DFT results

At the r2SCAN+rVV10 level, Y2Te3 (yttrium sesquitelluride) (Cmcm) (treated as non-magnetic) shows a volumetric mass density of 5.84 g/cc and a cohesive energy (E_coh) of 4.87 eV/atom.
At the HSE level, BaLaMgTaO6 (F-43m) shows a net magnetic moment μ of 0.0 μB per atom.
At the r2SCAN+rVV10 level, CsTmZnTe3 (Cmcm) (remark: 4f moments left out) shows a net magnetic moment μ of 0.0 μB per atom.
According to r²SCAN, Pt6BeHg2 (P-3m1) has a volumetric mass density of 18.15 g/cc, a decomposition energy (negative if stable) of 154 meV per atom, a cohesive energy (E_coh) of 4.40 eV/atom and a DOS(EF) of 0.78 per eV per atom.
According to r2SCAN+rVV10, Th3Si4I2 (P-3m1) has a volume of 26 A^3/atom.
According to LDA, Na2PdSb2 (Cmcm) has a net magnetic moment μ of 0.0 μB per atom.
At the RPBE level, Bi3ThO4F5 (P21/m) (compare: mixture) shows a GGA-RPBE atomic volume of 17.17 A^3/atom and a formation energy computed using the RPBE functional of -2.336 eV/atom.
At the r2SCAN+rVV10 level, Rb3SbS2F4 (P3m1) shows a volumetric mass density of 3.55 g/cc, a decomposition energy (negative if stable) of 107 meV per atom and a cohesive energy (E_coh) of 3.61 eV/atom.
At the r²SCAN level, Mn11Fe2Al2Si3 (I-4m2) shows a net magnetic moment μ of 0.4 μB per atom.
At the GGA-PBEsol level, Pb3Mo2F12 (P-6) shows a net magnetic moment μ of 0.0 μB per atom.
At the r²SCAN level, Rb2Sr(O2)2Ne (I-42d) shows an ε_elec from r2SCAN of 2.57.
According to r2SCANh, LuBiO3 (R-3) has a calculated minimum direct band gap of 4.35 eV and a volumetric mass density of 8.31 g/cc.
According to r²SCAN, NaNb3O6 (Immm) has a volumetric mass density of 5.53 g/cc, a decomposition energy (negative if stable) of -18 meV per atom, a cohesive energy (E_coh) of 6.45 eV/atom and a DOS(EF) of 0.10 per eV per atom.
According to r²SCAN, UTa3C2N2 (P-6m2) has a formation energy of -1.0 eV/atom.
According to HSEsol, PbSnS2 (Pmc21) has a formation energy of -0.5 eV/atom.
According to r2SCAN+U, FeTiO3 (P1) (remark: the magnetic order is undecided) has a net magnetic moment μ of 0.4 μB per atom.
According to r²SCAN, cubic Cd(CN)2 (P-43m) has a formation energy of 0.3 eV/atom. Experimentally, Cd(CN)2 (Pn-3m) has a formation enthalpy of 0.338 eV/atom (298 K).
At the GGA-PBE level, RbNiCrF6 (F-43m) shows a volume of 14 A^3/atom.
According to r2SCANh, KAcTe2 (Fm-3m) has a calculated minimum direct band gap of 1.70 eV and a volumetric mass density of 6.29 g/cc.
According to r2SCAN+rVV10, Rb3Pt2Sc3S10 (Cm) has a formation energy of -1.5 eV/atom.
According to r²SCAN, Ti5Sn (Cmmm) has a formation energy of -0.2 eV/atom.
At the r2SCAN+U level, Ni3AsO6 (P1) shows a volumetric mass density of 6.05 g/cc.
According to r²SCAN, K4Tl2O3 (C2/m) has a volume of 23 A^3/atom.
According to a Pourbaix diagram (r2SCAN+rVV10, with tabulated energies of ions and oxides), BaAg2SnS4 (I222) has a maximum percentage of non-O, non-H atoms lost to dissolution or gas evolution at pH 7 from −0.7 to 0.7 V of 75 %, a volume of oxygen-bearing solid products relative to the original volume at the maximum Pourbaix decomposition energy (pH 7, −0.7 to 0.7 V) of 0.2 and a worst-case Pourbaix instability (pH = 7, E = −0.7 to 0.7 V) of 1.96 eV/atom.
According to r2SCAN+rVV10, RbSb (Cmmm) (treated as non-magnetic) has a volume of 40 A^3/atom. When RbSb (P21/c) is measured, the volume is 41.24 Å³/atom (293 K, diffraction).
According to GGA-PBE, FeCr2O4 (iron(II) chromite) (Fd-3m) has a formation energy of -1.7 eV/atom. In experiments on FeCr2O4 (Fd-3m), the formation enthalpy is -1446 kJ/mol (298 K).
According to a fit to the RPA's screening (on r2SCAN's bands), MgF2·4H2O (C2/m) has a range-separation parameter μ of 1.38 Å⁻¹.
At the r2SCAN+rVV10 level, Ta4SiTe4 (P4/mcc) shows a net magnetic moment μ of 0.0 μB per atom.
At the r²SCAN level, Pd2OF2 (C2/c) shows a formation energy of -0.8 eV/atom.
According to GGA-PBE, ordered K0.4Na1.6O (I4/mmm) has a bulk modulus B0 of 41 GPa.
According to HSE, CuZn2GaS4 (I-42m) has a calculated minimum direct band gap of 2.69 eV.
According to r²SCAN, CaPb2TeO6 (P21/c) has a modulus of rigidity of 40 GPa and a modulus of elasticity of 105 GPa.